vdW-DF-cx gives a sheet of BiSbTe3 (remark: doubtful) an E_vac − E_CBM of 4.32 eV.
GFN1-xTB (tight binding) gives ordered Sn0.25Ge0.75 [P-3m1] an atomic volume of 26.3 Å^3/atom.
SevenNet-0+D3(BJ) (machine-learned potential) predicts that Ba2AlTaO6 [P4/mmm] (+3.6% shear strain between [100] and [001]) has an elastic strain energy of 5.905 meV/atom and a shearing stress of 4.069 GPa.
DFT (PBEsol) predicts that ordered Sc0.25Al0.75N [P-43m] has a minimum optical phonon frequency ω_min at the Γ point (imaginary modes negative) of 267.6 cm-1, a mean electronic dielectric constant ε_∞ of 5.421, an orientationally averaged refractive index in the long-wavelength limit of 2.328 and a Δn (n_e − n_o) of 0.000.
PBE+D3(BJ) gives ordered Sn0.5Ge0.5O2 [P-421m] (+1.5% shear strain between [001] and [110]) a theoretical E_g of 0.77 eV.
DFT-LDA gives AlInSb2 [P-4m2] (-0.75% uniaxial strain along [001]) an a-axis length of 4.463 Å, a lattice parameter c of 6.232 Å, a density of 5.155 g/cc, an average nearest-neighbor distance of 2.695 Å, a minimum first-shell distance around Al of 2.667 Å and a maximum distance from Al to its first-shell neighbors of 2.667 Å.
PET-OMAD-S (machine-learned potential) gives Ti2ZrPb3O9 [Cmm2] (remark: doubtful: it relaxed to a cell whose proportions differ from the given one's by over 8%; without LO-TO splitting) a top zone-centre optical mode of 730 cm-1.
WC gives MoTiN2 [P-3m1] (on the lattice of HfMoN2) a density of states within about 0.2 eV of the Fermi energy of 0.311 states/eV per atom.
HSE06 hybrid DFT gives SnHfS3Se [P3m1] (-1.2% uniaxial strain along [1-100]) a theoretical min. direct gap of 2.267 eV.
mBJ predicts that moganite (silica) (+2% uniaxial strain along [001]) has a theoretical E_g of 8.47 eV. In experiments on unstrained SiO2 (amorphous, fused silica), the band gap is 9.0 eV (298 K).
PW91 predicts that MnNiAsBr [P3m1] (at 4 GPa) has a magnetization M of 0.73 μ_B/atom.
DFT (PBEsol) predicts that NbTi2N3 [Fmmm] has a density of states within about 0.4 eV of the Fermi energy of 0.418 states/eV per atom.
AM05 predicts that Heusler SnFe2Ti (-0.8% biaxial strain in the (001) plane) has a density of states within about 0.2 eV of the Fermi energy of 0.268 states/eV per atom and a Fermi velocity averaged over the Fermi surface of 1.563 10⁵ m/s.
PET-OMat-S (machine-learned potential) gives GeSi3O8 [C2/m] (+2.4% biaxial strain in the (001) plane) an atomic volume of 8.7 Å^3/atom.
MACE-MPA-0+D3(BJ) (machine-learned potential) predicts that KYS2 [R-3m] has an atomic volume of 25.2 Å^3/atom. When it is measured, the volume is 25.54 Å³/atom (293 K, diffraction).
rSCAN gives ZrVSiGe [Pmm2] (-1.2% biaxial strain in the (001) plane) a density of states within about 0.2 eV of the Fermi energy of 0.803 states/eV per atom.